{"formula": "Mo3AsP2", "sg": "R32", "xc": "TM", "electronic density of states near the Fermi level (within about 0.4 eV) [states/eV per atom]": 0.422, "alloy formation enthalpy from the P-6m2 parent compounds MoP and MoAs [meV atom⁻¹]": 18.72}
{"formula": "Sr2BaS3", "sg": "Immm", "xc": "r2SCAN", "static dielectric constant κ": 11.8}
{"formula": "Cu3Pt2Y", "sg": "Imm2", "xc": "r2SCAN", "average volume per atom [Å³/atom]": 15.8}
{"formula": "Ta", "sg": "Im-3m", "case": "+1% uniaxial strain along [001]", "experiment": "unstrained Ta (Im-3m): plasma energy = 6.2 eV, plasma energy = 7.2 eV (295 K, Drude fit)", "xc": "BEEF-vdW", "electronic density of states near the Fermi level (within about 0.2 eV) [states/eV per atom]": 1.388, "Fermi velocity averaged over the Fermi surface [10⁵ m/s]": 5.708, "Drude ħω_p (rms average over x, y and z) [eV]": 8.574, "intraband plasma energy for polarisation parallel to the basal plane [eV]": 8.626, "intraband plasma energy for polarisation parallel to the c axis [eV]": 8.469, "mean ρ0 × λ over crystal directions [10⁻¹⁶ Ω m²]": 4.359}
{"formula": "HfZr2RuN4", "sg": "P-6m2", "xc": "LDA", "electronic density of states near the Fermi level (within about 0.2 eV) [states/eV per atom]": 0.534}
{"formula": "Ag3PS4", "sg": "P-43m", "case": "+1.5% biaxial strain in the (111) plane", "xc": "LDA", "E(ε) − E(0) [meV atom⁻¹]": 2.614, "avg. in-plane stress (+ = tension) [GPa]": 1.417}
{"formula": "LuSbO2", "sg": "C2/m", "xc": "PBEsol", "average volume per atom [Å³/atom]": 16.5}
{"formula": "ThSe2Cl2", "sg": "C2/m", "xc": "N12", "remark": "doubtful", "mh* (harmonic average over directions) [m_0]": 1.291}
{"formula": "Ru5Si", "sg": "Cmmm", "xc": "PBEsol", "crystal density [g/cm³]": 11.13, "average nearest-neighbor distance [angstrom]": 2.599, "unit-cell edge length a [angstrom]": 3.730, "unit cell dimension b [angstrom]": 11.43, "c-axis length [angstrom]": 3.734, "⟨d⟩ from the Ru site to its 12 NNs [angstrom]": 2.654}
{"formula": "WNi2", "sg": "Immm", "case": "-1% biaxial strain in the (001) plane", "xc": "HSE06", "average volume per atom [Å³/atom]": 11.9}
{"formula": "CuAgGaBO4", "sg": "I-4", "xc": "MS1", "electronic density of states near the Fermi level (within about 0.2 eV) [states/eV per atom]": 0.519}
{"formula": "ZnMoNb2", "sg": "P4/mmm", "case": "ε = -2.25% along [110], all other strain components zero", "xc": "PBEsol+SOC", "remark": "doubtful", "Fermi velocity averaged over the Fermi surface [10⁵ m/s]": 4.139}
{"formula": "PdRb2F2Br2", "sg": "Pmm2", "xc": "PBEsol", "remark": "doubtful", "mh* (harmonic average over directions) [m_0]": 2.932}
{"formula": "RhCsF6", "sg": "R-3", "xc": "SevenNet-0 (machine-learned potential)", "formation energy [eV/atom]": -1.85}
{"formula": "Sn3SiGe4", "sg": "Pm", "xc": "r2SCAN", "average volume per atom [Å³/atom]": 26.8}
{"formula": "Ba3MoS6", "sg": "C2/m", "xc": "HSE06", "calculated min. direct gap [eV]": 0.731}
{"formula": "InCuSr", "sg": "C2/m", "xc": "vdW-DF-cx", "remark": "doubtful: it relaxed to a cell whose proportions differ from the given one's by over 8%", "formation energy [eV/atom]": -0.28}
{"formula": "MoTiC", "sg": "P31m", "xc": "r2SCAN", "unit-cell edge length a [angstrom]": 5.215, "c-axis length [angstrom]": 4.783, "crystal density [g/cm³]": 6.892, "average nearest-neighbor distance [angstrom]": 2.108}
{"formula": "Au3AgLi4Te4", "sg": "C2/m", "xc": "r2SCAN", "remark": "doubtful: it relaxed to a cell whose proportions differ from the given one's by over 8%; without LO-TO splitting", "top zone-centre optical mode [cm⁻¹]": 305}
{"formula": "InGaBi2O8", "sg": "P-1", "xc": "LDA", "average volume per atom [Å³/atom]": 12.6}
{"formula": "GaBaGeF", "sg": "P4/nmm", "xc": "SevenNet-0 (machine-learned potential)", "remark": "without LO-TO splitting", "top zone-centre optical mode [cm⁻¹]": 231}
{"formula": "AlRu4Mo3", "sg": "Cmmm", "xc": "PBEsol", "bulk modulus B0 [GPa]": 281}
{"formula": "GaTi2N MAX phase", "xc": "r2SCAN", "phonon contribution to the basal-plane electrical resistivity at 300 K [μΩ·cm]": 21.07, "ρph(300 K) along c [μΩ·cm]": 24.11, "λ": 0.293, "electron mean free path λ (300 K) [nm]": 7.589}
{"formula": "rock-salt CaO", "sg": "Fm-3m", "experiment": "band gap = 7.0 eV", "xc": "GW (G0W0@PBE)", "calculated Eg [eV]": 5.80}